formula, symmetry, method, V/N [Å3/atom], observed
Pd3Pb, Pm-3m, BEEF-vdW, 18, volume 16.16 Å³/atom (diffraction)
MgO, Fm-3m, r²SCAN+rVV10, 9, "volume 9.33 Å³/atom (298 K, diffraction)"
CeRh3, Pm-3m, revPBE, 17, volume 16.28 Å³/atom (diffraction)
rutile SnO2, -, rVV10, 13, volume 11.92 Å³/atom (diffraction)
perovskite BaZrS3, Pnma, vdW-DF2, 27, -
alpha-CaB4O7, -, GGA-PBE, 10, -
fcc Pd, -, optB88-vdW, 15, volume 14.71 Å³/atom (diffraction)
CeB6, Pm-3m, r²SCAN+D3, 10, "volume 10.12 Å³/atom (165 K, diffraction)"
Ag2CrO4, Pnma, r²SCAN, 14, volume 13.99 Å³/atom (diffraction)
rhombohedral PrAlO3, -, revPBE+D3, 11, volume 10.78 Å³/atom (diffraction)
FeSi-type PdGa, -, "PET-OMATPES (a learned potential that was trained on r²SCAN), at its own relaxed structure and not DFT's", 15, "volume 14.68 Å³/atom (295 K, diffraction)"
MgCu2-type ZrZn2, -, vdW-DF3-opt2, 16, volume 16.86 Å³/atom (diffraction)
LiFePO4, Pnma, r²SCAN0, 10, "volume 10.39 Å³/atom (293 K, diffraction)"
NaCl-type ThN, -, revTPSS, 17, volume 17.01 Å³/atom (diffraction)
pyrite-type NiS2, Pa-3, optB86b-vdW, 15, "volume 15.24 Å³/atom (135 K, diffraction)"
Cs2Ag2TiS4, P42/mcm, PBE0, 29, "volume 27.35 Å³/atom (153 K, diffraction)"
spinel Na2WO4, -, revPBE, 15, "volume 13.59 Å³/atom (298 K, diffraction)"
fluorite-type LuH2, Fm-3m, r²SCANh, 10, volume 10.62 Å³/atom (diffraction)
CsCl-type NiAl, -, r²SCAN+D4, 12, volume 11.96 Å³/atom (diffraction)
C15 LuRh2, Fd-3m, r²SCAN+D3, 17, volume 17.04 Å³/atom (diffraction)
KGaSnSe4, I222, r²SCAN, 32, -
Al2SiO4(OH)2, Pnma, RPBE, 9, -
CsGdZnTe3, Cmcm, r²SCANh, 37, "volume 35.98 Å³/atom (153 K, diffraction)"
K2EuGeSe5, P21/c, optB86b-vdW, 28, "volume 29.22 Å³/atom (167 K, diffraction)"
Rb2Zn3(SeO3)4, P21/c, HSE, 18, "volume 17.32 Å³/atom (293 K, diffraction)"
pyrite FeS2, Pa-3, GGA-PBEsol, 13, "volume 13.25 Å³/atom (295 K, diffraction)"
EuIrGe3, I4mm, RPBE, 21, -
chrysoberyl (BeAl2O4), -, GGA-PBE, 8, volume 8.16 Å³/atom (diffraction)
LiYF4, I41/a, r²SCAN, 12, volume 11.93 Å³/atom (diffraction)
B2 ScIr, Pm-3m, revTPSS, 16, volume 16.48 Å³/atom (diffraction)
hexagonal Mn5Si3, P63/mcm, DFT-LDA, 11, volume 12.44 Å³/atom (diffraction)
Ba2TiO4, P21/c, r²SCAN+rVV10, 17, volume 17.61 Å³/atom (diffraction)